- C3In2N6 in R-3c, rhombohedral: HSE06 hybrid DFT formation energy 0.06 eV/atom
- Ca2Pd2Ru2SiGe3 in C2: AM05 (remark: doubtful: it includes the strain energy of another functional's geometry) formation energy -0.66 eV/atom
- Lu2NS in P63/mmc: r2SCAN meta-GGA formation energy -2.07 eV/atom
- Cu2HgIn2SSe4 in Cm, monoclinic: GGA-PBEsol formation energy -0.38 eV/atom
- HfV3Si2C6 in P3m1: MACE-MPA-0 (machine-learned potential) formation energy -0.02 eV/atom
- ordered Mg0.5Hg1.5La in P4/mmm, tetragonal: r2SCAN meta-GGA formation energy -0.47 eV/atom
- Ba2F8Sn in C2/m, monoclinic: r2SCAN+D3(BJ)-ATM formation energy -3.58 eV/atom
- LuScSe2 in R-3m, rhombohedral: GGA-PBEsol formation energy -1.65 eV/atom
- Al2As4BGa in Pmm2, orthorhombic: MS1 formation energy -0.30 eV/atom
- tetragonal InTe in I4/mcm, tetragonal: r2SCAN meta-GGA formation energy -0.39 eV/atom [expt.: formation enthalpy -71.2 kJ/mol (298.15 K, direct synthesis in a calorimetric bomb)]
- CdNa2Te4Th in P2/m, monoclinic: r2SCAN meta-GGA formation energy -1.12 eV/atom
- CdO8S2Sr in P-3m1, trigonal: MACE-MPA-0 (machine-learned potential) formation energy -1.93 eV/atom